Calculated properties

| crystal | symmetry | case | functional | remark | result | lab value |
|---|---|---|---|---|---|---|
| orthorhombic TiVGe4 | F222, orthorhombic | +2% uniaxial strain parallel to [010] | DFT (PBEsol) | - | volume 15 Å3/atom | - |
| trigonal ordered CdS0.125Se0.5Te0.375 | P3m1, trigonal | under biaxial strain of -0.5% in the (0001) plane | Stillinger-Weber (force field) | - | volume 29 Å3/atom | - |
| NaPt3Al | P6/mmm | - | WC | - | density of states within about 0.2 eV of the Fermi energy 0.345 states/eV per atom | - |
| ScAlO3 | R32 | R32 order with 88% unlike pairs | DFT (PBE) | doubtful: it includes the strain energy of another functional's geometry | E − E(R32 order, 75% unlike pairs) 8.659 meV/atom | - |
| Mn3S2Se | I-4m2 | -3.6% biaxial strain in the (001) plane | DFT (PBE) | not the ground state | density of states within about 0.2 eV of the Fermi energy 0.380 states/eV per atom; spin polarization ratio near the Fermi energy -31.26 %; maximum site-projected spin moment 4.333 μB; strain energy 8.927 meV/atom; mean in-plane normal stress in the tension-positive convention -1.591 GPa | - |
| orthorhombic PtAgCuAl | Pmmm, orthorhombic | +1% uniaxial strain parallel to [010] | optB88-vdW | - | volume 15 Å3/atom | - |
| trigonal FeNiTe2 | P-3m1, trigonal | under biaxial strain of -4.5% in the (10-10) plane | MACE-MPA-0 (machine-learned potential) | - | volume 18 Å3/atom | - |
| rhombohedral TiWN2 | R-3m, rhombohedral | - | DFT (PBEsol) | - | cell length a 2.980 Å; c 15.03 Å; ρ 11.20 g/cm3; avg. NN distance r_NN 2.112 Å; minimum first-shell distance around Ti 2.095 Å; largest Ti–ligand distance in the first coordination shell 2.095 Å | - |
| cubic MnZn | Pm-3m, cubic | under biaxial strain of -1% in the (110) plane | WC | - | volume 12 Å3/atom | unstrained MnZn (Pm-3m): volume = 14.47 Å³/atom (diffraction) |
| trigonal NiAg2In | P3m1, trigonal | - | DFT (PBEsol) | - | softest optical mode frequency at q = 0 (negative if unstable) 63.00 cm⁻¹ | - |
| tetragonal NaNbO2S | P4/mmm, tetragonal | - | B3LYP+D3(BJ) | - | calculated E_g (direct) 2.047 eV | - |
| tetragonal MgScSe2I | I-4m2, tetragonal | - | PET-MAD-S 1.6 (machine-learned potential) | - | formation enthalpy -1.4 eV per atom | - |
| tetragonal AuO2 | I4_1/amd, tetragonal | - | DFT (PBE) | - | calculated energy band gap 0.0 eV | - |
| Ca2SnSe6O | - | two-dimensional crystal | DFT (PBE) | doubtful | E_vac − E_CBM 4.4 eV | - |
| tetragonal Pb2TiSnO6 | P4/mmm, tetragonal | keeping the Ba2TiSnO6 lattice | DFT (LDA) | - | calculated E_g (direct) 1.830 eV | - |
| orthorhombic ordered Na0.5Li0.5FeF3 | Amm2, orthorhombic | +1% uniaxial strain parallel to [100] | DFT (PBEsol) | - | volume 11 Å3/atom | - |